Calculated properties

optB86b-vdW gives Rh5NiAl6 (space group #65) (remark: doubtful: it includes the strain energy of another functional's geometry) a formation enthalpy of -0.98 eV/atom. RPA@PBEsol gives TaCo4Al3 (space group P4/mmm) (remark: doubtful: it includes the strain energy of another functional's geometry) a formation enthalpy of -0.40 eV/atom. optB86b-vdW gives Ta4AuC2As (space group #187) (remark: doubtful: it includes the strain energy of another functional's geometry) a formation enthalpy of -0.55 eV/atom. LDA predicts that RuWMoO8 (space group #8) (remark: doubtful: it includes the strain energy of another functional's geometry) has a formation enthalpy of -2.14 eV/atom. PET-OMAD-S (machine-learned potential) gives LiCd2InTe4 (space group #121) a formation enthalpy of -0.48 eV/atom. In the lab, WSi2 (I4/mmm) shows a formation enthalpy of -93.5 kJ/mol (298 K). MS0 predicts that WSi2 (space group Pnma) has a formation enthalpy of -0.12 eV/atom. rVV10 predicts that Sn5PbSe8 (space group #12) has a formation enthalpy of -0.39 eV/atom. PET-OMat-S (machine-learned potential) gives ordered ScP0.5As0.5 (space group #194) a formation enthalpy of -1.40 eV/atom. r2SCAN predicts that LaNi2S4 (space group #88) (ferromagnetic order) has a formation enthalpy of -1.10 eV/atom. r2SCAN+D4 predicts that In2Al4P3Sb3 (space group #156) (remark: doubtful: it includes the strain energy of another functional's geometry) has a formation enthalpy of -0.33 eV/atom. SevenNet-0 (machine-learned potential) predicts that ZnSnO3 (space group #38) has a formation enthalpy of -1.37 eV/atom. r2SCAN predicts that FeCoAl2 (space group #123) (remark: doubtful) has a formation enthalpy of -0.36 eV/atom. SevenNet-0 (machine-learned potential) gives Ti4HfSiN2 (space group P-6m2) a formation enthalpy of -1.13 eV/atom. PBEsol predicts that FeNi5Al2 (space group #139) has a formation enthalpy of -0.37 eV/atom. r2SCAN gives InGaSe3 (space group #194) a formation enthalpy of -0.51 eV/atom. When Pt3Al (P4/mbm) is measured, the formation enthalpy is -280 kJ/mol (quoted from the de Boer 1988 and Pretorius 1991 compilations). PBEsol gives Pt3Al (space group #65) a formation enthalpy of -0.60 eV/atom.